At the r2SCAN+rVV10 with HSE06 band edges level, HfSe2/PtTeSe bilayer (remark: this method failed a lab check: barrier for holes) shows a valence band offset ΔEv (positive if lower in HfSe2) of 0.222 eV.
According to r2SCAN+rVV10, tetragonal AgTaF6(001) on top of orthorhombic LaBO3(101) has a work of separation (WoS) of 0.808 J/m^2, a shortest interatomic distance across the interface of 2.28 Å and a potential step due to the interface dipole of 0.453 eV.
At the r2SCAN+rVV10 with HSE06 band edges level, a film of tetragonal Sr2TiO4(001) on B1 MgO(100) shows a valence band offset ΔEv (positive if lower in MgO) of 0.358 eV and a conduction band offset ΔEc (positive if lower in MgO) of -2.80 eV.
According to r2SCAN+rVV10, tetragonal Sn(110) on top of orthorhombic V2B3(111), coincidence cell 2 has a work of separation (WoS) of 2.00 J/m^2, a shortest interatomic distance across the interface of 2.46 Å and a Φ(Sn) − Φ(V2B3) of -0.264 eV.
According to r2SCAN+rVV10, hexagonal WN(10-12) on top of orthorhombic CaZrO3(010) (remark: this method failed a lab check: work of separation) has a work of separation (WoS) of 2.27 J/m^2.
According to r2SCAN+rVV10 with HSE06 band edges, BiITe/HgI2 bilayer (remark: this method failed a lab check: barrier for holes) has a valence band offset ΔEv (positive if lower in BiITe) of -0.648 eV.
According to r2SCAN+rVV10, Fm-3m Co2FeAl(110) on Pmmn RuB2(110) has a work of separation (WoS) of 4.53 J/m^2, a shortest interatomic distance across the interface of 2.09 Å and a Φ(Co2FeAl) − Φ(RuB2) of -0.588 eV.
At the r2SCAN+rVV10 with HSE06 band edges level, a film of rhombohedral AlF3(10-14) on tetragonal SnO2(110), coincidence cell 3 shows a valence band offset ΔEv (positive if lower in SnO2) of -2.79 eV and a conduction band offset ΔEc (positive if lower in SnO2) of 5.10 eV.
At the r2SCAN+rVV10 with HSE06 band edges level, a film of cubic GaP(100) on orthorhombic BaCO3(101) shows a valence band offset ΔEv (positive if lower in BaCO3) of 3.39 eV and a conduction band offset ΔEc (positive if lower in BaCO3) of -0.666 eV.
At the r2SCAN+rVV10 with HSE06 band edges level, Mo0.5W0.5S2 on BiBrTe shows a conduction band offset ΔEc (positive if lower in BiBrTe) of 0.510 eV.
According to r2SCAN+rVV10, cubic ZrIr3(100) on top of cubic TiIr3(100), coincidence cell 2 has a work of separation (WoS) of 7.46 J/m^2, a shortest interatomic distance across the interface of 2.69 Å and a Φ(ZrIr3) − Φ(TiIr3) of 0.0409 eV.
At the r²SCAN level, aluminum orthotantalate (AlTaO4) (No. 60) shows a volume of 10.0 Å³ per atom. In the lab, it shows a volume of 10.06 Å³/atom (diffraction).
At the r²SCAN level, Ni2PdSi (No. 63) shows a mass per unit volume of 8.67 g cm⁻³, an E_compound − E_competing phases of 44 meV atom⁻¹, an E_coh of 4.97 eV per atom and a DOS at EF of 0.51 per eV per atom.
At the r2SCAN+rVV10 with HSE06 band edges level, a film of cubic CuI(110) on cubic ZrOS(110) shows a valence band offset ΔEv (positive if lower in ZrOS) of 1.59 eV and a conduction band offset ΔEc (positive if lower in ZrOS) of 0.666 eV.
At the r2SCAN+rVV10 level, cubic NaCl(100) on top of orthorhombic FeP2(101) shows a work of separation (WoS) of 0.336 J/m^2, a shortest interatomic distance across the interface of 3.08 Å and a potential step due to the interface dipole of -0.684 eV.
According to r2SCAN+rVV10 with HSE06 band edges, a film of α-NaFeO2-type KBiS2(10-11) on trigonal BaMg2P2(0001), coincidence cell 2 has a valence band offset ΔEv (positive if lower in BaMg2P2) of -0.610 eV and a conduction band offset ΔEc (positive if lower in BaMg2P2) of -0.674 eV.
According to r2SCAN+rVV10, tetragonal CdAs2(110) on top of monoclinic SrAl4O7(100) has a work of separation (WoS) of 0.689 J/m^2, a shortest interatomic distance across the interface of 2.23 Å and a potential step due to the interface dipole of 2.19 eV.
At the r2SCAN+rVV10 level, face-centered cubic Au(111) on top of orthorhombic Na2PtO2(001) (remark: this method failed a lab check: work of separation) shows a work of separation (WoS) of 0.823 J/m^2.
At the r2SCAN+rVV10 level, CrB-type NiB(010) on top of monoclinic SrBiO3(010) shows a shortest interatomic distance across the interface of 1.39 Å and a potential step due to the interface dipole of 0.969 eV.
At the r2SCAN+rVV10 level, cubic YPd3(100) on top of trigonal CaZn2P2(0001) shows a shortest interatomic distance across the interface of 2.44 Å and a potential step due to the interface dipole of 0.447 eV.
According to r2SCAN+rVV10, hexagonal Zr(0001) on top of cubic Na2S(110), coincidence cell 4 has a shortest interatomic distance across the interface of 2.61 Å and a potential step due to the interface dipole of 2.36 eV.
At the r2SCAN+rVV10 level, fcc Cu(110) on top of cubic Cu3TaS4(110), coincidence cell 3 shows a shortest interatomic distance across the interface of 2.25 Å and a potential step due to the interface dipole of -1.25 eV.
According to r2SCAN+rVV10 with HSE06 band edges, hexagonal Mo2GaC(0001)/cubic Si(100) (remark: this method failed a lab check: a barrier's change between two metals on one substrate) has an electron Schottky barrier of 0.525 eV and a hole Schottky barrier of 0.590 eV.
According to r2SCAN+rVV10, monoclinic In2Ge2O7(110) on top of rhombohedral MgPdF6(11-20), coincidence cell 2 has a work of separation (WoS) of 0.771 J/m^2, a shortest interatomic distance across the interface of 1.98 Å and a potential step due to the interface dipole of -0.0752 eV.